At the DFT (PBEsol) level, AlIn6Mg5 in Immm shows a calculated E_g of 0.00 eV. According to PET-OMat-S (machine-learned potential), TaNbC2 in R3m has a Voigt–Reuss–Hill shear modulus of 167.3 GPa, an E_VRH of 423.3 GPa, an elastic tensor component C11 of 512.2 GPa, an elastic tensor component C12 of 176.8 GPa, an elastic tensor component C13 of 212.3 GPa and an elastic tensor component C33 of 475.8 GPa. At the DFT (PBEsol) level, Ba2AuS2Cl in C2/m shows an average nearest-neighbor distance ⟨d_NN⟩ of 2.729 Å. Measurements on Lu2Ge2O7 (P41212) find a volume of 12.43 Å³/atom (diffraction). According to MACE-MPA-0+D3(BJ) (machine-learned potential), lutetium pyrogermanate in C2/m has a mean atomic volume of 13.5 Å³/atom. According to MACE-MPA-0 (machine-learned potential), a neutral Mo vacancy (site 4 of 4) in Mo15Co in Pm-3m (32-atom cell, Mo-rich) has an E_f of 2.65 eV. At the PET-OMat-S (machine-learned potential) level, Ni6Ru2Si3Ge in Pm shows a mean atomic volume of 11.9 Å³/atom. According to mTASK, a Sb substitutional on Se (Sb_Se) in Be2SeTe in P-4m2 (1 in 16) has a calculated largest E_g near the Fermi energy of 2.394 eV and a calculated HOMO-LUMO gap of 0.479 eV. At the HSEsol level, Ti2EuBaO5 in I4mm shows a density of states N(E) averaged over approximately E_F ± 0.4 eV of 0.198 states/eV per atom, a DOS spin polarization near E_F of 30.60 % and a largest local spin magnetic moment μ_spin of 6.883 μB. At the DFT-LDA level, WHfO4(100) surface in P4/nmm (7.1 Å film) (remark: doubtful: the cells may differ in a second way, such as a distortion that only some of them made, so their differences needn't come from the stated change) shows a work function of 3.83 eV. At the r²SCAN+D3(BJ)+SOC level, Zr substituting for Ti (7-fold site) in Ti5Se4 in I4/m (1 in 15) (remark: doubtful: it includes the strain energy of another functional's geometry) shows a substitution energy of 0.01 eV. At the CHGNet 0.3.0 (machine-learned potential) level, AlV8Ge2(001) surface in C2/m (5.6 Å film) shows a surface energy γ of 1.99 J m-2. At the r²SCAN+SOC level, YLa5Sb6(010) surface in C2/m (6.8 Å film) (remark: doubtful: it includes the strain energy of another functional's geometry) shows a surface energy γ of 1.07 J m-2. At the LAK level, a Sn substitutional on vanadium (Sn_V) in 1T-vanadium diselenide (1 in 9) (remark: not the ground state; doubtful: it includes the strain energy of another functional's geometry) shows a substitution energy of 3.84 eV. According to DFT (PBEsol), a neutral O monovacancy (V_O) (3-fold site) in Fe3Sr2O3S2 in Pbam (40-atom cell, from the pure elements) has an E_f of 3.54 eV. According to r2SCAN meta-GGA, barium metavanadate(010) surface in P2_1/c (10.6 Å film) has an electron affinity (EA) of 4.31 eV. At the HSE06 hybrid DFT level, VK2Cl3F in Immm (remark: not the ground state) shows an a of 4.159 Å, a unit-cell parameter b of 5.002 Å, a lattice constant c of 16.10 Å, a crystal density of 2.523 g cm⁻³, an average nearest-neighbor distance ⟨d_NN⟩ of 2.570 Å and a shortest interatomic distance of 2.080 Å.